Crystal, Space group, experiment, Method, Remark, Result
Er2SrO4, Pnma, -, HSE06, 4f levels left out, computed smallest valence-to-conduction band separation at the same k-point 5.33 eV
FeS2O8, R3, -, r2SCAN+U, -, computed smallest valence-to-conduction band separation at the same k-point 0.28 eV
VMgAsO6, P-31c, -, HSE06, -, computed smallest valence-to-conduction band separation at the same k-point 2.90 eV; computed E_g (with SOC) 2.81 eV
ZnS, P3m1, "ZnS (sphalerite, F-43m): band gap = 3.54 eV (298 K), band gap = 3.6 eV", GW (G0W0 from r2SCAN), -, computed smallest valence-to-conduction band separation at the same k-point 3.70 eV; quasiparticle weight at the valence band maximum 0.78; Z factor at the conduction band edge 0.82; computed E_g (with SOC) 3.68 eV; computed smallest same-k valence-to-conduction gap with SOC 3.68 eV
FrTaP2O8, C2/m, -, HSE06, -, computed smallest valence-to-conduction band separation at the same k-point 5.20 eV; computed E_g (with SOC) 4.97 eV; computed smallest same-k valence-to-conduction gap with SOC 5.10 eV
PdMn2Rb3Cl9, P-3m1, -, r2SCAN+U+rVV10, -, computed smallest valence-to-conduction band separation at the same k-point 1.20 eV
HoErGeBr2, P3m1, -, HSE06, 4f levels left out, computed smallest valence-to-conduction band separation at the same k-point 0.92 eV
BP, R-3m, "BP (F-43m): smallest direct gap = 4.25 eV (film, photo- and electroreflectance), band gap = 2.0 eV (300 K)", HSE06, -, computed smallest valence-to-conduction band separation at the same k-point 3.32 eV; computed E_g (with SOC) 1.48 eV
MgBa2H6, P-3m1, -, GW (G0W0 from r2SCAN), -, computed smallest valence-to-conduction band separation at the same k-point 5.04 eV; quasiparticle weight at the valence band maximum 0.78; Z factor at the conduction band edge 0.82; computed E_g (with SOC) 4.91 eV; computed smallest same-k valence-to-conduction gap with SOC 5.01 eV
CrOF, P21/m, -, r2SCAN+U, -, computed smallest valence-to-conduction band separation at the same k-point 1.98 eV
X1-Lu2SiO5, -, Lu2SiO5 (C2/c): optical gap = 6.6 eV (8 K), HSE06, -, computed smallest valence-to-conduction band separation at the same k-point 6.66 eV; computed E_g (with SOC) 6.29 eV
CsAmI3, Cmcm, -, HSE06, -, computed smallest valence-to-conduction band separation at the same k-point 2.10 eV